First-principles data

[r2SCAN] Ba-Au compound BaAu2 (P6/mmm), (10-11) face: surface energy = 0.52 J/m2
[PBEsol] Y2ZnAs4 (yttrium zinc arsenide) (P-4m2), (112) face: work function = 4.40 eV
[r²SCAN+rVV10] Sc2SnSe4 (scandium tin selenide) (Pnma): net magnetic moment = 0.00 μB/atom
[r²SCAN+U] PbCu2O2 (lead copper oxide) (C2/c): calculated least direct gap = 1.41 eV, calculated band gap with spin-orbit coupling = 1.15 eV; vs experimental value: band gap = 1.7 eV (powder, optical measurement)
[r2SCAN] BaLa2PtO5 (barium lanthanum platinum oxide) (P4/mbm): bulk modulus = 125 GPa
[Boltzmann equation in PET-OMat, on a structure that the potential relaxed and DFT didn't] CaCuVO4(OH) (P212121), temperature: 300 (remark: without scattering by spins): lattice thermal conductivity along b at 300 K by the Boltzmann equation in a learned potential = 1.24 W/(m K), lattice thermal conductivity along c at 300 K by the Boltzmann equation in a learned potential = 0.75 W/(m K)
[r2SCAN] Lu2ZrO5 (lutetium zirconium oxide) (Cmc21), gap: HSE06, wavelength: 589, thickness: 500: calculated Kane energy of the transition across the least direct gap = 1.05 eV
[r2SCAN] CaDyLuTa2WN6 (C2221) (remark: 4f moments left out): net magnetic moment = 0.00 μB/atom
[r²SCAN+U] Zn2W3O8 (R-3m): net magnetic moment = 0.00 μB/atom
[r2SCAN] Pd-Au-Zn compound Pd2AuZn (P4/mmm): net magnetic moment = 0.00 μB/atom
[r2SCAN] La4Rh6O19 (lanthanum rhodium oxide) (I23), (100) face: work function = 5.51 eV
[r2SCAN] NaPS2 (Cc): electronic permittivity by r2SCAN = 4.80
[r2SCAN] KMgAlP2 (potassium magnesium aluminum phosphide) (P3m1), temperature: 300: lattice thermal conductivity along c at 300 K by the Boltzmann equation in r2SCAN = 2.52 W/(m K)
[r2SCAN] titanium(IV) oxide-OI (Pbca): density = 4.61 g/cm³, energy above competing phases = 56 meV/atom, cohesive energy = 6.73 eV/atom; vs experimental value: density = 4.17 g/cm³ (brookite, given as relative density); TiO2 (phase not stated): cohesive energy = 6.45 eV per atom (heats of formation)
[Boltzmann equation in PET-MAD, on a structure that the potential relaxed and DFT didn't] TiTaRu4GaGe (P4/mmm), temperature: 300: mean lattice thermal conductivity at 300 K by the Boltzmann equation in a learned potential = 17.86 W/(m K), lattice thermal conductivity in its best direction at 300 K by the Boltzmann equation in a learned potential = 18.55 W/(m K), lattice thermal conductivity in its worst direction at 300 K by the Boltzmann equation in a learned potential = 16.48 W/(m K), ratio of the best direction's lattice thermal conductivity to the worst's at 300 K by the Boltzmann equation in a learned potential = 1.13, mean lattice thermal conductivity with one isotope of each element at 300 K by the Boltzmann equation in a learned potential = 21.44 W/(m K), mean width of the phonons, as a share of their frequency, at 300 K by the Boltzmann equation in a learned potential = 0.31 %
[r²SCAN+U] CsK2Na3Mo6O12 (P-3m1): formation energy = -1.90 eV/atom